First-principles data

TiAgAl3 [P3m1, no. 156], same cell size and shape as TiCuAl3 / r²SCAN-L / density of states within about 0.2 eV of the Fermi level 0.571 states/eV per atom
KVBrCl5 [Imm2] / r2SCAN / mean distance from Br to its nearest neighbour 2.477 Å
Sc3Al3PNO6 [Cm] / r²SCAN+D3(BJ)-ATM / mean electron mass 0.89 electron masses
Co3NiCu2In2 [Fmmm, no. 69] / PET-OMat-S (machine-learned potential) / energy of formation 0.15 eV per atom
HfZr5AuSn [Pmm2] / PET-OMat-S (machine-learned potential) / volume 21.5 Å³ per atom
TiO2 [Fd-3m, no. 227] / CHGNet 0.3.0 (machine-learned potential) / lowest optical phonon at the zone centre (negative if imaginary) -85.30 cm⁻¹
Pb2MgSnTe4 [P4mm, no. 99] / PET-OMat-S (machine-learned potential) / lowest optical phonon at the zone centre (negative if imaginary) -57.87 cm⁻¹
SBr [Aea2, no. 41] / rVV10 (remark: doubtful: it relaxed to a cell whose proportions differ from the given one's by over 8%; without LO-TO splitting) / top optical phonon 538 cm⁻¹
InBF4 [I-42m, no. 121] / DD-RSH-CAM / calculated band gap 7.58 eV
In4NAs2Bi [R3m, no. 160] / PET-OMAD-S (machine-learned potential) / elastic constant C44 13.20 GPa / Poisson's ratio (Hill average) 0.377 / longitudinal speed of sound in a polycrystal 3.343 km/s / transverse speed of sound in a polycrystal 1.485 km/s / elastic Debye temperature 166.9 K
HfPt2Se3Te3 [P3m1] / rVV10 / volume 25.6 Å³ per atom
HfSiC2 [P63mc] / GLLB-SC / hole mass (harmonic mean over directions) 0.628 m_e
Ta2AgF12 [P-1, no. 2] / r²SCAN+D3(BJ) / calculated band gap 0.00 eV
C15 TaV2 [Fd-3m, no. 227], +1.6% (111) biaxial strain, out-of-plane dimension fixed / SCAN+rVV10 / density of states within about 0.2 eV of the Fermi level 1.544 states/eV per atom / energy relative to the unstrained cell 10.23 meV/atom / mean in-plane stress, positive in tension 7.451 GPa
BaCaBiH [P-6m2, no. 187] / PBEsol / volume 28.3 Å³ per atom
MnGaSn [I4mm, no. 107], biaxially strained by +1.5% in the (001) plane / r2SCAN / net moment 0.00 μB per atom
BaSrLuAsO6 [F-43m, no. 216] / r2SCAN / volume 13.1 Å³ per atom
wurtzite-kesterite Cu2ZnSiS4 / vdW-DF3-opt1 / volume 17.7 Å³ per atom [lab value: Cu2ZnSiS4 (Pmn21): volume 18.26 Å³/atom (296 K, diffraction)]
BeHg4S5 [I-4, no. 82] / r²SCANh / calculated smallest direct gap 1.164 eV
La2CuC [Immm] / r2SCAN / density of states within about 0.2 eV of the Fermi level 0.711 states/eV per atom / mean Fermi velocity 3.320 10⁵ m/s / Drude plasma energy (mean over directions) 3.349 eV / resistivity times mean free path, ρλ (mean over directions) 18.93 10⁻¹⁶ Ω m²
Al3BNP3 [Cm, no. 8], at 6 GPa / PBEsol (remark: without LO-TO splitting) / top optical phonon 761 cm⁻¹
Ru2Rh4In5Ga [I4mm, no. 107], uniaxial [110] strain of +3%, laterally clamped / HSE06 / calculated band gap 0.00 eV
BaCaIr2N2 [P-4m2] / PBEsol (remark: doubtful: two programs disagree under PBEsol) / Drude plasma energy (along c) 1.563 eV / resistivity times mean free path, ρλ (along c) 89.53 10⁻¹⁶ Ω m²
CdSb2 [I4122] / WC / density of states within about 0.2 eV of the Fermi level 0.148 states/eV per atom
La2Zn2AsSbO2 [P4mm, no. 99], biaxially strained by +2.4% in the (001) plane / HSE06 / calculated band gap 0.73 eV
SrGa3Si [I4mm, no. 107] / r2SCAN / Drude plasma energy (mean over directions) 5.171 eV / Drude plasma energy (in the basal plane) 6.105 eV / Drude plasma energy (along c) 2.379 eV / resistivity times mean free path, ρλ (mean over directions) 20.64 10⁻¹⁶ Ω m² / resistivity times mean free path, ρλ (in the basal plane) 15.33 10⁻¹⁶ Ω m² / resistivity times mean free path, ρλ (along c) 67.20 10⁻¹⁶ Ω m²
HfZrCS [P-6m2] / LDA / density of states within about 0.2 eV of the Fermi level 0.186 states/eV per atom
InGaTe2 [I4/mcm] / PBEsol / lowest optical phonon at the zone centre (negative if imaginary) -41.31 cm⁻¹
LaNi3Rh2 [Cmmm, no. 65] / r²SCAN+rVV10 / volume 15.1 Å³ per atom
SrAl [Cmcm, no. 63] / HSE06 / calculated band gap 0.00 eV
YScAg4 [C2/m, no. 12], biaxially strained by +1.5% in the (010) plane / SevenNet-0 (machine-learned potential) / volume 20.7 Å³ per atom
CdMg2O3 [P3m1, no. 156] / HSE06 / calculated smallest direct gap 2.511 eV